DFT results

formula  symmetry  case  functional  remark  calculated min. direct gap [eV]  experiment
KBr  Fm-3m  on the lattice of KCl  DFT (LDA)  -  4.776  unstrained KBr (rock salt, Fm-3m): band gap = 7.4 eV (mostly low-temperature values)
ZnTe  -  at 2 GPa  HSE06@PBE  -  2.408  ZnTe (F-43m) at ambient pressure: band gap = 2.39 eV (2 K)
ordered In<sub>0.5</sub>Ga<sub>0.5</sub>N  P3m1, #156  +2.4% biaxial (0001) strain at constant perpendicular cell length  DFT-PBE  -  0.255  In0.5Ga0.5N (alloy, wurtzite, P63mc): band gap = 1.75 eV (film, 295 K, optical absorption)
GaAs  -  -  DFT-HSE06  -  1.417  band gap = 1.43 eV (sphalerite, at Γ)
rock-salt LiCl  -  +3% biaxial (110) strain at constant perpendicular cell length  TPSS  -  6.244  unstrained LiCl (NaCl structure, Fm-3m): band gap = 9.4 eV
zinc-blende CdTe  F-43m  +3% biaxial strain in the (001) plane  DFT-PBE  -  0.381  unstrained CdTe (zinc blende, F-43m): band gap = 1.5 eV
elpasolite K<sub>2</sub>NaInF<sub>6</sub>  -  -  HSE06@PBE  -  7.678  -
ordered Cd<sub>0.5</sub>Zn<sub>0.5</sub>Se  P-4m2, #115  -  GW (G0W0@PBE)  -  1.567  Cd0.5Zn0.5Se (alloy, F-43m): band gap = 2.1 eV (experimental value quoted from Adachi's 2009 compilation)
HfSiC<sub>2</sub>  P-4m2, #115  +1.5% biaxial (001) strain at constant perpendicular cell length  PBE0  doubtful: the step to a band edge, which was taken from another method's bands, may not hold here  1.361  -
SrCd<sub>2</sub>P<sub>2</sub>  P-3m1, #164  at the lattice parameters of CaCd<sub>2</sub>P<sub>2</sub>  TASK  -  1.880  SrCd2P2 (P-3m1): band gap = 1.29 eV (a direct gap, at 298 K, by photoluminescence, on a powder)
CuAu-ordered GaAlN2  P-4m2  +1% biaxial strain in the (001) plane  GW (G0W0@PBE)  -  4.246  -
TiSiC<sub>2</sub>  P3m1, #156  +1% uniaxial deformation along [0001]  DFT-HSE06  -  1.731  -
delafossite CuScO<sub>2</sub>  R-3m, #166  -  HSE03  -  3.417  optical gap = 3.88 eV (3-layer polytype, powder, UV-vis absorption spectra)
antifluorite Be<sub>2</sub>C  -  at 15 GPa  DFT-HSE06  -  5.303  -
AgInS<sub>2</sub>  R-3m, #166  at the lattice parameters of NaInS<sub>2</sub>  DFT-r2SCAN  -  0.405  unstrained AgInS2 (chalcopyrite, I-42d): band gap = 1.9 eV (direct, at unspecified low temperature, electroreflectance)
6H-SiC  P63mc  +3% uniaxial strain along [0001], other dimensions held  GFN1-xTB (tight binding)  -  2.923  unstrained SiC (cubic, F-43m): smallest direct gap = 6.0 eV (300 K)
GaN  -  -3% uniaxial deformation along [0001]  HSE06@PBE  -  3.272  unstrained GaN (P63mc): band gap = 3.42 eV (direct)
B3 ZnO  -  at 15 GPa  GW (G0W0@PBEsol)  -  2.071  ZnO (zinc blende, F-43m) at ambient pressure: band gap = 3.27 eV
tetragonal TlInSe<sub>2</sub>  I4/mcm, #140  -  DFT (LDA)  -  0.489  smallest direct gap = 1.36 eV (TlSe type, single crystal, forbidden direct transition fit, optical absorption)
InGaAlN<sub>3</sub>  P3m1, #156  -  DFT-PBE  -  0.699  -
rock-salt PbTe  Fm-3m, #225  -  DFT-PBEsol  -  0.650  smallest direct gap = 0.32 eV (rocksalt, 300 K)
MgO  -  at 3 GPa  HSE06@PBE  -  6.663  MgO (magnesia, Fm-3m) at ambient pressure: band gap = 7.8 eV
GaBP<sub>2</sub>  P3m1, #156  -  DFT (LDA)  -  1.047  -
ZnSe  -  -  HSE06@PBE  -  2.392  band gap = 2.8 eV (0 K)
chalcopyrite ZnGeP2  I-42d  -  revTPSS  -  1.303  smallest direct gap = 2.37 eV (chalcopyrite, 300 K, A transition, pseudodirect material)
AgNCO  R3m, #160  at the lattice parameters of NaNCO  PBE0@PBE  -  4.122  -
ScGaN2  R-3m  -  DFT-HSE06  -  4.277  -
2H-Si  -  -  DFT-HSE06  -  1.810  Si (Fd-3m): smallest direct gap = 3.35 eV (298 K, unstrained, E0' transition at zone centre)
InP  -  +3% [001] uniaxial strain, lateral dimensions fixed  DFT-HSE06  -  1.252  unstrained InP (zinc blende, F-43m): band gap = 1.34 eV (300 K)
zinc-blende AlP  -  -  B3LYP  -  4.633  smallest direct gap = 3.62 eV (zincblende, 298 K)
ordered Sc<sub>0.5</sub>In<sub>0.5</sub>N  P-4m2, #115  +1.2% uniaxial deformation along [001]  WC  -  1.896  -
β-Li<sub>3</sub>Sb  -  (001) in-plane biaxial strain of -0.8%  HSE06@PBE  -  3.089  Li3Sb (Fm-3m): smallest direct gap = 3.1 eV (film, optical)